Compound; Symmetry; System; Method; Remark; Volume [Å³/atom]; measured
LaFCl₂; R3m; uniaxially strained by +1% along [11̄00]; PBEsol+D3; doubtful: it relaxed to a cell whose proportions differ from the given one's by over 8%; 22.0; -
B₇N₂P₅; I4̄m2; -; PET-OMat-S (machine-learned potential); -; 10.0; -
Ge₃AsO₄F₃; R3; P = 8 GPa; MACE-MPA-0 (machine-learned potential); -; 13.7; -
Cs₃NaO₈; C2/m; -; DFT (PBEsol); -; 19.8; -
NiCu3Al3; R3m; -; r2SCAN meta-GGA; -; 12.9; -
Sc₈Fe₃RuPd₄; I4/mmm; P = 6 GPa; PET-MAD-S 1.6 (machine-learned potential); -; 15.7; -
Y6MoO12; R-3; -; r²SCAN+D3(BJ); -; 13.4; -
Au9In4; P-43m; +1.5% biaxial strain in the (001) plane; DFT (PBEsol); -; 18.6; unstrained Au9In4 (P-43m): volume = 18.34 Å³/atom (diffraction)
V₂O₃; C2/m; -; r2SCAN meta-GGA; -; 9.6; V2O3 (R-3c): volume = 9.91 Å³/atom (diffraction)
Bi; I4/mmm; -; rVV10; doubtful; 32.3; Bi (R-3m): volume = 35.38 Å³/atom (diffraction)
cubic perovskite PbSnO₃; -; -; r2SCAN meta-GGA; -; 13.6; PbSnO3 (Fd-3m): volume = 15.39 Å³/atom (diffraction)
Cs₃K₂AgSb₂; R3̄m; biaxial ε∥ = -3.6%, (101̄0) plane; DFT (PBEsol); -; 38.2; -
MgGeN₂; R3̄m; uniaxially strained by +0.5% along [11̄00]; r²SCAN+D3(BJ); -; 9.3; -
Hf₃Zr₂CrN₆; P2/m; uniaxially strained by +1% along [100]; PET-OMat-S (machine-learned potential); -; 11.4; -
LaCuSO; R3m; -; r2SCAN meta-GGA; -; 22.6; LaCuSO (P4/nmm): volume = 17.00 Å³/atom (diffraction)
Fe₂AgAl₃; P4/mmm; -; HSE03; -; 13.2; -